| Formula | Space group | Case | Theory | Result | experimental value |
|---|---|---|---|---|---|
| monoclinic Y10PN | P2/m | - | r2SCAN+SOC | volume 29.3 Å³/atom | - |
| trigonal HfTaGaC | P-3m1 | (11-20) biaxial strain, ε = +0.5% | DFT-HSE06 | density of states within about 0.2 eV of the Fermi level 0.236 states/eV per atom; energy relative to the unstrained cell 0.902 meV/atom; mean in-plane stress, positive in tension 1.868 GPa | - |
| tetragonal Cu2InGaTe4 | I-42m | - | r2SCAN+D3(BJ)-ATM+SOC | volume 28.4 Å³/atom | - |
| tetragonal Rb4OCl2 | I4/mmm | - | DFT-PBEsol | bulk modulus 16 GPa | - |
| tetragonal Cs2SeI4 | I4/mmm | - | DFT-PBEsol | volume 49.4 Å³/atom | - |
| cubic LaNiBi | F-43m | under +3.6% shear between [001] and [110] | HISS+SOC | lowest optical phonon at the zone centre (negative if imaginary) 101.9 cm⁻¹ | - |
| tetragonal PdIrGeSi | P4mm | - | DFT-r2SCAN | volume 14.9 Å³/atom | - |
| triclinic Au2InGaSeTe3 | P1 | under an applied pressure of 6 GPa | PET-OMat-S (machine-learned potential) | lowest optical phonon at the zone centre (negative if imaginary) 25.56 cm⁻¹ | - |
| rock-salt gallium mononitride | Fm-3m | uniaxially strained by +2% along [001] | sX-LDA | calculated band gap 1.47 eV | unstrained GaN (hexagonal, P63mc): band gap 3.45 eV |
| orthorhombic Ba2AlSi | Amm2 | - | DFT-PBEsol | phonon-limited resistivity at 300 K 158.7 μΩ cm | - |
| hexagonal CsNaSe | P-6m2 | - | SCAN | volume 35.8 Å³/atom | CsNaSe (P4/nmm): volume 33.56 Å³/atom (diffraction) |
| tetragonal CaCo2SiGe | I4mm | - | DFT-PBEsol | elastic constant C33 173.9 GPa; elastic constant C44 82.18 GPa; Drude plasma energy (mean over directions) 3.883 eV; Drude plasma energy (in the basal plane) 3.469 eV; Drude plasma energy (along c) 4.601 eV; resistivity times mean free path, ρλ (mean over directions) 16.03 10⁻¹⁶ Ω m² | - |